Simulation summary

Compound  Space group  System  lab value  Method  Remark  Result
In3AlGaN2As3  Cm  (010) surface, 3.9 Å film  -  PBE  -  γ_surf 0.32 J/m^2
SnSO4  Pnma  two-dimensional crystal, 2 layers thick  -  rev-vdW-DF2  -  ionization potential (IP) 8.31 eV
In3GaSe2S2  P3m1  Al substituting for Ga, under -3% of biaxial strain in the (0001) plane, 1 in 4  -  PBE+D3  doubtful: it includes the strain energy of another functional's geometry  energy of substitution -0.27 eV
WIr₃O₈  Immm  substitutional bismuth impurity at the iridium site (site 1 of 2), 1 in 6  -  BLYP  -  density of electronic states g(E) within roughly 0.4 eV on either side of the Fermi level 0.437 states/eV per atom
WMnCo2P2  Pmn21  -  -  PBE  -  density of electronic states g(E) within roughly 0.4 eV on either side of the Fermi level 0.734 states/eV per atom; spin polarization around the Fermi energy 1.10 %; max. atomic spin moment m_s 2.687 μ_B
Pb2SSe  Pmmn  (100) surface plane, film thickness 8.6 Å  -  HSE06@PBE  -  ionization potential (IP) 5.13 eV
Zr4Al2SbP  Pm  -  -  PBEsol  -  formation energy -0.77 eV/atom
CuAlGe2P4  I-4  tin-for-aluminum substitution (SnAl), 1 of 4 replaced  -  PBE  -  energy of substitution 1.82 eV
InGaAl2O6  Cm  mercury-for-aluminum substitution (HgAl) (6-fold site), 1 of 6 replaced  -  PBE  -  cell parameter a 12.91 Å; lattice constant b 3.152 Å; c-axis lattice parameter 5.920 Å; ⟨d⟩ from the doped site to its 6 NNs 2.311 Å; change in average atomic volume 5.292 %
hexagonal FeTe  P63/mmc  (11-20) surface plane, film thickness 8.0 Å  FeTe (P4/nmm): work function 4.43 eV (film, 10 layers, (001) face, UPS)  PBEsol  -  electron work function 4.57 eV
CdI2-type FeBr2  P-3m1  sheet, 1 layer  -  LDA  -  density of electronic states g(E) within roughly 0.2 eV on either side of the Fermi level 1.140 states/eV per atom; spin polarization around the Fermi energy -100 %; max. atomic spin moment m_s 3.592 μ_B
TaWAl10  P312  neutral tantalum-on-aluminum antisite (TaAl) (site 2 of 5), supercell of 36 atoms  -  PW91  -  density of electronic states g(E) within roughly 0.4 eV on either side of the Fermi level 0.253 states/eV per atom
GaAl2As3  I-4m2  (100) surface, 4.0 Å film  -  PBEsol  -  ionization potential (IP) 5.53 eV
wurtzite ZnSe  P63mc  (10-10) surface, 13.8 Å film  ZnSe (F-43m): surface energy 0.6 J/m² ((110) face, fracture energy, fracture experiments)  PBEsol  -  γ_surf 0.37 J/m^2
B2 NiAl  Pm-3m  -  a = 2.887 Å (B2), density 5.86 g/cm³  PBEsol  -  cell parameter a 2.863 Å; theoretical density 6.064 g/cc; avg. NN distance r_NN 2.479 Å; shortest interatomic distance d_min 2.479 Å
NaAgGa2Br8  Amm2  -  -  PBE+D3(BJ)  -  directionally averaged hole effective mass (harmonic mean) 3.123 m_0
ZnSnAs2  P-4m2  indium-for-zinc substitution (InZn), 1 of 8 replaced  -  PBE+D3(BJ)  doubtful: it includes the strain energy of another functional's geometry  energy of substitution 0.43 eV
Ag2CuSn  Pmn21  gallium-for-tin substitution (GaSn), 1 of 8 replaced  -  r2SCAN  -  density of electronic states g(E) within roughly 0.4 eV on either side of the Fermi level 0.257 states/eV per atom
Mn3Ir  -  slab model of the (0001) surface, thickness t ≈ 8 Å  -  PBE  -  density of electronic states g(E) within roughly 0.2 eV on either side of the Fermi level 1.118 states/eV per atom
KMgBi  P4/nmm  (100) surface plane, film thickness 7.3 Å  -  PBEsol  -  ionization potential (IP) 3.63 eV
HfZrTiSiO8  I-4m2  -  -  PBE  -  directionally averaged hole effective mass (harmonic mean) 4.553 m_0; Voigt–Reuss–Hill shear modulus 73.67 GPa; Young's modulus (Voigt–Reuss–Hill average) 196.8 GPa; elastic stiffness coefficient c11 347.0 GPa; elastic stiffness coefficient c12 84.76 GPa; elastic stiffness coefficient c13 136.4 GPa
Hf4Ti3N7  R-3m  phosphorus-for-nitrogen substitution (PN) (site 3 of 4), dopant: P, 14.3%  -  RPBE  -  density of electronic states g(E) within roughly 0.4 eV on either side of the Fermi level 0.384 states/eV per atom
TaTiSi4  F222  (110) surface plane, film thickness 4.1 Å  -  PBE  -  electron work function 4.24 eV
HfTa2Ge2Si4  -  (001) film, about 13 Å thick (on the ordered crystal's own axes), with Ga for the outermost Si  -  PBEsol  -  avg. NN distance r_NN 2.628 Å; thickness between the outermost atoms 11.64 Å; nearest-neighbour distance from a substitution site to the rest of the slab 2.767 Å